Measurements on Rb4Ge(P2S6)2 (C2/c) find a volume of 27.35 Å³/atom (293 K, diffraction). hybrid DFT (HSE06) predicts that Rb4Ge(P2S6)2 (C2/c) has a cell volume per atom of 30.2 Å^3/atom.

AM05 gives rubidium tetrachlorocuprate (#64) a spin moment of copper of 0.51 μ_B.

HSE06+D3 gives pyrochlore lanthanum hafnate (#227) (remark: the highest of several) a longitudinal-optical (LO) phonon frequency at the Brillouin zone center of 672 cm⁻¹.

Measurements on SnS2 (P-3m1) find a smallest direct gap of 2.88 eV (CdI2 type, single crystal, forbidden direct transitions, optical absorption). G₀W₀@r²SCAN gives 2H-tin disulfide (geometry: r2SCAN-rVV10) a calculated E_g^dir of 3.04 eV.

Experiment gives W10O29 (P2/m) a formation enthalpy of -16200 kJ/mol for W20O58 (monoclinic). r²SCAN+D4 gives W10O29 (P2/m) an E_form of -2.33 eV atom⁻¹.

PBE0 predicts that dysprosium arsenide (#225) (remark: 4f levels left out) has a calculated electronic band gap of 0.00 eV.

In the lab, SrO (Fm-3m) shows a highest zone-centre phonon of 227 cm⁻¹ (infrared dielectric response). PET-OMat, harmonic, on a structure that the potential relaxed and DFT didn't predicts that B1 strontium oxide (remark: without LO-TO splitting) has a highest phonon wavenumber at q = 0 (without LO–TO splitting) of 197 cm⁻¹.

Measurements on Nb3Al (Pm-3n) find a = 5.187 Å (A15, pressed powder fired in helium). DFT (r2SCAN) predicts that A15 triniobium aluminide (#223) has a lattice constant a of 5.182 angstrom.

LAK gives post-perovskite calcium iridate an E_form of -1.97 eV atom⁻¹.

When Sb2Te3 (R-3m) is measured, the bulk modulus is 36.1 GPa (alpha, rhombohedral, powder, equation of state from earlier experiments). SCAN gives rhombohedral antimony telluride (#166) a bulk modulus of 16 GPa.

HSEsol predicts that calcite-type iron borate (remark: the highest of several in any direction) has a longitudinal-optical (LO) phonon frequency at the Brillouin zone center of 1408 cm⁻¹.

r²SCAN+D4 predicts that NaV2O4 (#15) has an E_form of -2.55 eV atom⁻¹.

Experiment gives FeCO3 (R-3c) a volume of 9.75 Å³/atom (diffraction). optB88-vdW predicts that siderite (FeCO3) (R-3c) has a cell volume per atom of 9.7 Å^3/atom.

In the lab, NaSc(SeO3)2 (Pnma) shows a volume of 14.24 Å³/atom (298 K, diffraction). revPBE gives NaSc(SeO3)2 (#62) a cell volume per atom of 15.8 Å^3/atom.

When VSi2 (P6422) is measured, the volume is 12.82 Å³/atom (diffraction). BEEF-vdW gives C40 VSi2 (P6422) a cell volume per atom of 12.7 Å^3/atom.

BLYP predicts that permingeatite (Cu3SbSe4) has a bulk modulus of 48 GPa.

DFT-PBE gives CuHg(SeO3)2 (P21/c) (remark: it relaxed far from the starting structure) an E_form of -0.65 eV atom⁻¹.

In experiments on SbSI (Pnma), the volume is 29.49 Å³/atom (diffraction). PBE0 gives paraelectric antimony sulfoiodide a cell volume per atom of 32.7 Å^3/atom.

In the lab, B6O (R-3m) shows a shear modulus of 203 GPa (ceramic, 298 K, with <1% boron, extrapolated to zero porosity) and a Young's modulus of 484 GPa (polycrystal, 99% dense, pulse-echo ultrasound). r²SCAN+D4 gives α-boron suboxide a shear modulus of a randomly oriented polycrystal of 221 GPa, an E_iso of 508 GPa, an isotropic Poisson's ratio of 0.147, an elastic stiffness c11 of 622 GPa, an elastic stiffness c12 of 129 GPa and an elastic stiffness c13 of 49.0 GPa.

When Gd3Ga5O12 (Ia-3d) is measured, the bulk modulus is 169 GPa (X-ray diffraction in a diamond-anvil cell to 10.2 GPa). r²SCAN0 gives gadolinium gallium garnet (#230) a bulk modulus of 185 GPa.

Measurements on Zn4Si2O7(OH)2·H2O (Imm2) find a formation enthalpy of -3865 kJ/mol for Zn4Si2H4O10 (298.15 K, melt solution calorimetry). DFT-PBEsol predicts that Zn4Si2O7(OH)2·H2O (Imm2) has an E_form of -1.78 eV atom⁻¹.

In experiments on HgF (I4/mmm), the volume is 18.25 Å³/atom (diffraction). r²SCAN+D4 gives HgF (I4/mmm) a cell volume per atom of 18.2 Å^3/atom.

Measurements on LaH2 (Fm-3m) find a formation enthalpy of -49.7 kcal/mol (dissociation pressure). PBE+D3 predicts that fluorite-type lanthanum dihydride has an E_form of -0.67 eV atom⁻¹.

In experiments on ZrGeO4 (I41/a), a = 4.87, c = 10.57 Å (scheelite type). r²SCAN0 predicts that ZrGeO4 (I41/a) has a lattice constant a of 4.842 angstrom and a cell parameter along the c axis of 10.512 angstrom.

PBE0 gives potassium tetracyanomercurate (#227) a bulk modulus of 16 GPa.

vdW-DF2 predicts that Rb2In2(Te4O10)(TeO3)2 (#2) has an E_form of -1.41 eV atom⁻¹.

Experimentally, Er3Al5O12 (Ia-3d) has a Debye temperature of 630 K. BEEF-vdW predicts that Er3Al5O12 (Ia-3d) has a compressional wave velocity v_p of 7.10 km/s, a transverse sound velocity of 4.13 km/s and a Debye temperature of 613 K.

Experimentally, WC (P-6m2) has a volume of 10.38 Å³/atom (300 K, diffraction). HSEsol gives hexagonal WC (P-6m2) a cell volume per atom of 10.2 Å^3/atom.

G₀W₀@PBE gives HT-lithium cobalt oxide (DFT+U geometry obtained with the r2SCAN functional) a calculated electronic band gap of 2.11 eV.

DFT-PBE predicts that chalcopyrite-type zinc germanium phosphide has a frequency of the highest optical mode at Γ with LO–TO splitting of 380 cm⁻¹.

DD-r²SCANH with spin-orbit coupling predicts that orthorhombic Ba2SiO4 (Pnma) (on the r2SCAN structure) has a calculated E_g^dir of 7.96 eV.

revPBE predicts that molybdenum tribromide (#59) (remark: it relaxed far from the starting structure; in its own antiferromagnetic order) has a net magnetization of 0.00 μB/atom.